Calculated properties

With SevenNet-0 (machine-learned potential), we obtain for BC8 tin a V/N of 33 Å3/atom. Experimentally, Sn (I41/amd) has a volume of 27.06 Å³/atom (298 K, diffraction).
Calculations on W₃MoSe₈ (P6₃/mmc, #194) with PBE+D3(BJ) yield a formation energy of -0.6 eV atom⁻¹.
Calculations on Cd6MgSeTe6 (Cm) with DFT (r2SCAN) yield a V/N of 34 Å3/atom.
Calculations on W2MoNbS8 (P3m1) with rev-vdW-DF2 (remark: doubtful) yield an average DOS within approximately ±0.4 eV of the Fermi level of 0.188 states/eV per atom.
Calculations on Ba2N (R-3m) with DFT (LDA) yield an average DOS within approximately ±0.2 eV of the Fermi level of 0.667 states/eV per atom and a Fermi-surface average of v_F of 2.766 10⁵ m/s.
With DFT (PBEsol), we obtain for Hg₆SeTe₅ (P2/m, #10) a formation energy of -0.1 eV atom⁻¹.
Calculations on CoPdNi2Si8 (Cm) with DFT (r2SCAN) yield a shortest Si–neighbor distance in the first coordination shell of 2.291 Å and a largest Si–ligand distance in the first coordination shell of 2.942 Å.
With DFT (PBEsol), we obtain for NbMo (Cmmm, #65) an a-axis length of 3.195 Å, a cell length b of 4.543 Å, a length of lattice vector c of 4.485 Å, a crystallographic density D_x of 9.634 g/cm^3 and a mean distance to the closest neighbouring atom of 2.753 Å.
With PBE+D3(BJ), we obtain for InAlPSb (P3m1, #156) a stiffness matrix element C44 of 22.28 GPa, a Voigt-Reuss-Hill Poisson ratio ν_VRH of 0.288, an empirically estimated Vickers hardness of 4.349 GPa, a longitudinal acoustic velocity (polycrystalline average) of 4.652 km/s, a speed of sound (shear waves, polycrystal) of 2.540 km/s and a Debye temperature from elastic constants of 279.8 K.
Calculations on YScNi₂Ga₁₀ (Pmmm, #47) (sheared by +3% between the [100] and [001] axes) with MACE-MPA-0 (machine-learned potential) yield a total energy per atom referenced to zero strain of 1.932 meV per atom and a shear stress τ of 1.207 GPa.
Calculations on Rb3CoF6 (I4/mmm) with DFT (PBEsol) yield a V/N of 19 Å3/atom.
With DFT (PBE), we obtain for TiPtSi (F-43m, #216) (+1% uniaxial strain parallel to [001]) (remark: without LO-TO splitting) a top zone-centre optical mode of 284 1/cm.
With HSEsol, we obtain for Cs₂PdF₆ (Fm-3m, #225) a calculated minimum direct energy gap of 4.578 eV.
Calculations on Al₂SeS (P3m1, #156) (lattice fixed to that of Ga₂SeS) with DFT (LDA) yield a calculated band gap E_g of 0.9 eV.
Calculations on VWS3Se (P3m1) with PBE+D3(BJ) yield a calculated band gap E_g of 0.0 eV.
Calculations on Ge2Y2Te5 (P-3m1) with DFT (PBEsol) yield a V/N of 30 Å3/atom.